DFT results

Q: What does GGA-PBEsol give for monoclinic Br4InNa2Tl in P2/m, No. 10 ([100] axis strained uniaxially by -3%)?
A: The volume is 30.1 Å³/atom.

Q: What does GGA-PBEsol give for monoclinic CsH6K2N3 in Cm, No. 8?
A: The volume is 15.0 Å³/atom.

Task: estimate the GGA-PBEsol result for tetragonal ordered Hf1.5Ti0.5Pd in P4mm, No. 99 ((001) in-plane biaxial strain of -2.4%).
Answer: volume 17.9 Å³/atom

Q: What does HSE give for orthorhombic AlSr2Zn2 in Immm, No. 71?
A: The volume is 27.2 Å³/atom.

Task: estimate the HSE result for cubic Ti3Zn in Pm-3n, No. 223.
Answer: volume 16.1 Å³/atom

Task: estimate the PET-MAD-S 1.6 (machine-learned potential) result for trigonal ordered BeCd0.25Zn0.75Te2 in P3m1, No. 156.
Answer: volume 26.4 Å³/atom

Task: estimate the PET-OMat-S (machine-learned potential) result for monoclinic ordered Ba0.5Sr0.5SnSe2 in P2/m, No. 10.
Answer: volume 31.5 Å³/atom

Q: What does MACE-MPA-0 (machine-learned potential) give for orthorhombic BaO3Sr2 in Cmcm, No. 63?
A: The volume is 19.0 Å³/atom.

Q: What does rev-vdW-DF2 give for orthorhombic BSe in Fmm2, No. 42?
A: The volume is 16.5 Å³/atom.

In the lab, unstrained AuSn (P63/mmc) shows a volume of 22.35 Å³/atom (diffraction).
Task: estimate the MS2 result for NiAs-type AuSn ([0001] axis strained uniaxially by -0.5%).
Answer: volume 22.3 Å³/atom

In experiments on Cl4Rb2Zn (Pnma), the volume is 30.66 Å³/atom (diffraction).
Task: estimate the GGA-PBEsol result for tetragonal Cl4Rb2Zn in I4/mmm, No. 139.
Answer: volume 27.6 Å³/atom

Task: estimate the r²SCAN result for NbZr3 in Pmm2.
Answer: volume 21.8 Å³/atom

Task: estimate the HSE result for tetragonal Al2SrZn2 in P4/mmm, No. 123.
Answer: volume 20.8 Å³/atom

As measured, unstrained CuPd (Pm-3m) has a volume of 13.34 Å³/atom (diffraction).
Task: estimate the PET-OMAD-S (machine-learned potential) result for B2 CuPd ((111) in-plane biaxial strain of -1.5%).
Answer: volume 12.7 Å³/atom

Task: estimate the MACE-MPA-0 (machine-learned potential) result for rhombohedral BaNiPt2 in R-3m, No. 166.
Answer: volume 23.5 Å³/atom

Task: estimate the HSE result for cubic MnOSn3 in Pm-3m, No. 221.
Answer: volume 21.2 Å³/atom